TM predicts that MoSi2-type AlCr$_{2}$ (-0.8% biaxial strain in the (110) plane) has a density of electronic states g(E) within roughly 0.2 eV on either side of the Fermi level of 0.825 states/eV per atom, a Fermi-surface average of v$_{F}$ of 2.807 10⁵ m/s, an E$_{strain}$ of 2.044 meV per atom and an average in-plane normal stress (+ tensile, − compressive) of -3.352 GPa.
r²SCAN+SOC predicts that SnCuNa$_{2}$Cl$_{6}$ [#146] has a density of electronic states g(E) within roughly 0.2 eV on either side of the Fermi level of 0.203 states/eV per atom.
HSEsol gives WMoAl2 [Pmmm] a density of electronic states g(E) within roughly 0.2 eV on either side of the Fermi level of 0.426 states/eV per atom.
WC gives PdIrTi$_{6}$ [#139] a density of electronic states g(E) within roughly 0.2 eV on either side of the Fermi level of 1.177 states/eV per atom.
DFT-HSE06 predicts that MoNi3Al2 [P4/mmm] has a density of electronic states g(E) within roughly 0.2 eV on either side of the Fermi level of 0.411 states/eV per atom, a Voigt–Reuss–Hill shear modulus of 89.27 GPa, a polycrystalline Young's modulus (Hill) of 233.2 GPa, a C$_{11}$ of 287.2 GPa, a C$_{12}$ of 151.0 GPa and a C$_{13}$ of 169.4 GPa.
DFT-PBEsol gives InRh$_{2}$Cd [#225] a density of electronic states g(E) within roughly 0.2 eV on either side of the Fermi level of 0.359 states/eV per atom and a Fermi-surface average of v$_{F}$ of 6.080 10⁵ m/s.
DFT-HSE06 predicts that Al$_{2}$PdCuTi$_{2}$ [#12] has a density of electronic states g(E) within roughly 0.2 eV on either side of the Fermi level of 0.425 states/eV per atom, a spin polarization near the Fermi level of -0.47 % and a maximum site-projected spin moment of 1.244 μ_B.
DFT-r2SCAN gives TaZrZn [#67] (on the lattice of MgZrTa) a density of electronic states g(E) within roughly 0.2 eV on either side of the Fermi level of 1.061 states/eV per atom, an isotropically averaged Drude plasma energy of 4.555 eV and a directionally averaged resistivity–mean free path product of 10.60 10⁻¹⁶ Ω m².
OFR2 predicts that ReB2-type RuB$_{2}$ has a density of electronic states g(E) within roughly 0.2 eV on either side of the Fermi level of 0.351 states/eV per atom.
DFT-HSE06 gives InTe [Fm-3m] (+3% shear strain between [001] and [110]) a density of electronic states g(E) within roughly 0.2 eV on either side of the Fermi level of 0.456 states/eV per atom, a Fermi-surface average of v$_{F}$ of 9.862 10⁵ m/s, an E$_{strain}$ of 1.222 meV per atom and a shear stress of 0.337 GPa.
WC gives Ga$_{3}$B$_{2}$As$_{4}$Sb [#44] a density of electronic states g(E) within roughly 0.2 eV on either side of the Fermi level of 0.047 states/eV per atom.
vdW-DF-cx predicts that Co$_{4}$IrHf [#216] has a density of electronic states g(E) within roughly 0.2 eV on either side of the Fermi level of 1.323 states/eV per atom, a spin polarization near the Fermi level of -65.66 % and a maximum site-projected spin moment of 1.403 μ_B.
r²SCAN+rVV10 predicts that AlB2-type TiB2 [P6/mmm] (-0.75% uniaxial strain along [11-20]) has a density of electronic states g(E) within roughly 0.2 eV on either side of the Fermi level of 0.130 states/eV per atom, an E$_{strain}$ of 1.041 meV per atom and a uniaxial stress (+ tensile, − compressive) of -5.019 GPa.
AM05 predicts that HgCa [#63] has a density of electronic states g(E) within roughly 0.2 eV on either side of the Fermi level of 0.835 states/eV per atom and a Fermi-surface average of v$_{F}$ of 4.086 10⁵ m/s.
DFT-r2SCAN gives Rh5Zn [P4/mmm] (+2.4% biaxial strain in the (001) plane) a density of electronic states g(E) within roughly 0.2 eV on either side of the Fermi level of 1.289 states/eV per atom, an E$_{strain}$ of 14.90 meV per atom and an average in-plane normal stress (+ tensile, − compressive) of 6.686 GPa.
DFT-PBEsol gives Ca2Cu2NAs [P-6m2] a density of electronic states g(E) within roughly 0.2 eV on either side of the Fermi level of 0.154 states/eV per atom.
rev-vdW-DF2 gives GaHg$_{2}$Y$_{3}$ [#123] a density of electronic states g(E) within roughly 0.2 eV on either side of the Fermi level of 0.938 states/eV per atom.
BEEF-vdW gives ZnTi$_{2}$Zr$_{3}$ [#123] a density of electronic states g(E) within roughly 0.2 eV on either side of the Fermi level of 1.433 states/eV per atom.
r²SCAN+SOC predicts that TiVInC [P-6m2] has a density of electronic states g(E) within roughly 0.2 eV on either side of the Fermi level of 0.618 states/eV per atom.
DFT (LDA) gives Ir$_{3}$ScC [#221] a density of electronic states g(E) within roughly 0.2 eV on either side of the Fermi level of 0.492 states/eV per atom.
WC gives Ga$_{2}$AuLa [#166] (-3% biaxial strain in the (0001) plane) a density of electronic states g(E) within roughly 0.2 eV on either side of the Fermi level of 0.519 states/eV per atom and a Fermi-surface average of v$_{F}$ of 5.470 10⁵ m/s.
DFT-r2SCAN predicts that RuRhGaGe [F-43m] (on the lattice of RuCoGaGe) has a density of electronic states g(E) within roughly 0.2 eV on either side of the Fermi level of 0.247 states/eV per atom, a Fermi-surface average of v$_{F}$ of 4.072 10⁵ m/s, an isotropically averaged Drude plasma energy of 4.146 eV and a directionally averaged resistivity–mean free path product of 21.10 10⁻¹⁶ Ω m².
MS-PBEl gives RuAl5 [P2/m] a density of electronic states g(E) within roughly 0.2 eV on either side of the Fermi level of 0.388 states/eV per atom.
DFT-HSE06 predicts that ScPt2Cd [I-4m2] has a density of electronic states g(E) within roughly 0.2 eV on either side of the Fermi level of 0.272 states/eV per atom and a Fermi-surface average of v$_{F}$ of 6.962 10⁵ m/s.
DFT-r2SCAN predicts that Cu$_{4}$NbLi [#216] has a density of electronic states g(E) within roughly 0.2 eV on either side of the Fermi level of 0.651 states/eV per atom.
rMS-RPBEl predicts that Fe3Si [Fm-3m] has a density of electronic states g(E) within roughly 0.2 eV on either side of the Fermi level of 0.717 states/eV per atom, a Fermi-surface average of v$_{F}$ of 2.703 10⁵ m/s, a spin polarization near the Fermi level of -11.39 % and a maximum site-projected spin moment of 2.571 μ_B. In experiments on Fe3Si (Fm-3m), the ordered moment is 1.35 μB (DO3 ordered, for Fe, polarized neutron diffraction).
DFT-PBEsol gives Sc$_{5}$Te [#123] (remark: doubtful: the average over energy may be far from the value at the Fermi level itself, and can even change the other way) a density of electronic states g(E) within roughly 0.2 eV on either side of the Fermi level of 1.455 states/eV per atom.
DFT-HSE06 predicts that InIrLi$_{2}$ [#216] has a density of electronic states g(E) within roughly 0.2 eV on either side of the Fermi level of 0.267 states/eV per atom and a Fermi-surface average of v$_{F}$ of 9.407 10⁵ m/s.
HISS gives Ti2N [R-3m] (on the lattice of Mo2N) a density of electronic states g(E) within roughly 0.2 eV on either side of the Fermi level of 0.753 states/eV per atom and a Fermi-surface average of v$_{F}$ of 3.306 10⁵ m/s.
rMS-RPBEl gives NbNi2 [P6/mmm] a density of electronic states g(E) within roughly 0.2 eV on either side of the Fermi level of 1.391 states/eV per atom and a Fermi-surface average of v$_{F}$ of 3.159 10⁵ m/s.
HISS gives Rh$_{3}$AsP [#24] (+2.4% biaxial strain in the (100) plane, other dimensions held) a density of electronic states g(E) within roughly 0.2 eV on either side of the Fermi level of 0.324 states/eV per atom, an E$_{strain}$ of 26.21 meV per atom and an average in-plane normal stress (+ tensile, − compressive) of 11.56 GPa.
DFT-HSE06 gives AlFeCo$_{2}$ [#225] (-1.2% uniaxial strain along [001]) a density of electronic states g(E) within roughly 0.2 eV on either side of the Fermi level of 0.341 states/eV per atom, a spin polarization near the Fermi level of -17.39 %, a maximum site-projected spin moment of 3.169 μ_B, an E$_{strain}$ of 0.725 meV per atom and a uniaxial stress (+ tensile, − compressive) of -2.393 GPa. As measured, CoFe0.5Al0.5 (Pm-3m) has an ordered moment of 2.68 μB (film, 10 nm, for Fe, 300 K, XMCD sum rules).